Simulation summary

LuTaO4 (space group Pmn21)
functional: PBE
theoretical band gap: 4.41 eV

molybdenum titanium carbide MoTiC<sub>2</sub> (space group P-6m2)
functional: LDA (VWN)
theoretical band gap: 0.00 eV

gallium aluminum nitride GaAl<sub>2</sub>N<sub>3</sub> (space group P-3m1), under biaxial strain of +2.4% in the (10-10) plane
functional: GW (G0W0@PBEsol)
theoretical band gap: 3.65 eV
experimental value: GaAl2N3 (alloy, P63mc): band gap = 4.87 eV (film, optical transmittance and reflectance)

SiO2 (space group P6522)
functional: HSE06
theoretical band gap: 7.36 eV
experimental value: SiO2 (amorphous, fused silica): band gap = 9.0 eV (298 K)

MoB2 (space group P63/mmc), at 8 GPa
functional: RPBE
density of states within about 0.4 eV of the Fermi level: 0.276 states/eV per atom

Bi5Sb3 (space group R3m), at 4.5 GPa
functional: r2SCAN
lattice constant a: 8.785 Å
lattice constant c: 11.27 Å
density: 9.323 g/cm³
mean distance to the nearest neighbour: 2.974 Å
shortest distance from Sb to its first shell of neighbours: 2.968 Å
longest distance from Sb to its first shell of neighbours: 2.971 Å

hafnium tungsten zirconium carbide HfWZrC<sub>3</sub> (space group P-3m1), under 15 GPa pressure
functional: r2SCAN
volume: 11.3 Å³/atom

Ti-Ta-Co compound TiTaCo<sub>2</sub> (space group P4/mmm)
functional: PBE
lowest optical phonon at the zone centre (negative if imaginary): 114.3 cm⁻¹

tungsten molybdenum sulfide WMoS<sub>6</sub> (space group Amm2), under biaxial strain of +1.5% in the (001) plane
functional: rVV10
density of states within about 0.2 eV of the Fermi level: 0.299 states/eV per atom
energy relative to the unstrained cell: 2.812 meV/atom
mean in-plane stress, positive in tension: 1.210 GPa

Ta-Nb-W-Al compound TaNb<sub>2</sub>W<sub>4</sub>Al (space group P4/mmm), under biaxial strain of +2.4% in the (110) plane
functional: r2SCAN
density of states within about 0.2 eV of the Fermi level: 0.866 states/eV per atom
energy relative to the unstrained cell: 18.00 meV/atom
mean in-plane stress, positive in tension: 6.735 GPa

sodium platinum hydride Na<sub>2</sub>PtH<sub>6</sub> (space group Fm-3m)
functional: PBEsol
theoretical band gap: 3.36 eV

hafnium sulfide HfS<sub>2</sub>, 2D slab
functional: PBE
theoretical band gap: 1.31 eV

WMo<sub>3</sub>S<sub>4</sub>Se<sub>4</sub> (space group Cm)
functional: PBE+D3(BJ)
remark: doubtful
mean electron effective mass: 0.55 m_e

ZrC2O6 (space group C222)
functional: PBE
remark: doubtful
hole mass (harmonic mean over directions): 2.297 m_e

HfMoZr2Te8, sheet
functional: r2SCAN
theoretical band gap: 0.00 eV

Ni<sub>4</sub>SiGe<sub>3</sub> (space group R3)
functional: AM05
remark: doubtful: it includes the strain energy of another functional's geometry
formation energy: -0.31 eV/atom

Mn-Au-Zn compound Mn<sub>4</sub>AuZn<sub>3</sub> (space group P4/mmm), ε_[100] = +0.5%, uniaxial
functional: MACE-MPA-0 (machine-learned potential)
volume: 14.6 Å³/atom

hafnium vanadium niobium nitride Hf<sub>2</sub>VNbN<sub>4</sub> (space group P-6m2)
functional: PET-MAD-S 1.6 (machine-learned potential)
bulk modulus: 265 GPa

zirconium titanium tin sulfide ZrTi<sub>2</sub>SnS<sub>8</sub> (space group C2/m), ε_[100] = -1.5%, uniaxial
functional: GFN1-xTB (tight binding)
remark: doubtful: it relaxed to a cell whose proportions differ from the given one's by over 8%
volume: 17.9 Å³/atom

Si<sub>3</sub>CGe<sub>2</sub> (space group I-4m2)
functional: PBE
remark: doubtful
density of states within about 0.2 eV of the Fermi level: 0.076 states/eV per atom

cobalt nickel silicide Co<sub>3</sub>NiSi<sub>8</sub> (space group C2/m), ε_[001] = -1.2%, uniaxial
functional: GFN1-xTB (tight binding)
volume: 13.9 Å³/atom

Ga<sub>2</sub>AlN<sub>2</sub>As (space group P3m1), ε_[11-20] = +2.4%, uniaxial
functional: PBEsol
volume: 14.3 Å³/atom

calcium strontium titanium oxide CaSrTi<sub>2</sub>O<sub>6</sub> (space group P4mm)
functional: PBE
remark: doubtful
mean electron effective mass: 0.66 m_e

potassium silver telluride K<sub>5</sub>AgTe<sub>3</sub> (space group P-62m), under 2 GPa pressure
functional: PBE
theoretical smallest direct gap: 1.143 eV

HfTiSO (space group P3m1)
functional: PBEsol
remark: without LO-TO splitting
highest zone-center phonon frequency: 397 cm-1

CsRbAg2F6 (space group P4/mmm), P4/mmm order with 33% unlike pairs
functional: MACE-MPA-0 (machine-learned potential)
energy relative to the I422 order: -1.219 meV/atom

Fe-Co-Ni compound Fe<sub>8</sub>Co<sub>5</sub>Ni<sub>3</sub> (space group P2/m), under biaxial strain of -0.8% in the (001) plane
functional: PBEsol
density of states within about 0.4 eV of the Fermi level: 0.955 states/eV per atom
spin polarisation near the Fermi level: -66.78 %
largest spin moment on one atom: 2.744 μB

PbTaCSn (space group Pmm2)
functional: PW91
density of states within about 0.2 eV of the Fermi level: 0.343 states/eV per atom
mean Fermi velocity: 4.865 10⁵ m/s

wurtzite MgTe (space group P63mc)
functional: PBE
theoretical smallest direct gap: 2.371 eV
experimental value: band gap = 3.49 eV (β, wurtzite, direct)

titanium cobalt platinum silicide Ti<sub>2</sub>CoPtSi<sub>2</sub> (space group P2<sub>1</sub>/m), ε_[100] = +1.2%, uniaxial
functional: PBE
theoretical band gap: 0.00 eV

MoPAs (space group Cm), ε_[100] = +2.4%, uniaxial
functional: rSCAN
density of states within about 0.2 eV of the Fermi level: 0.283 states/eV per atom

SrZn<sub>2</sub>PAs (space group P3m1)
functional: PBEsol
theoretical band gap: 0.53 eV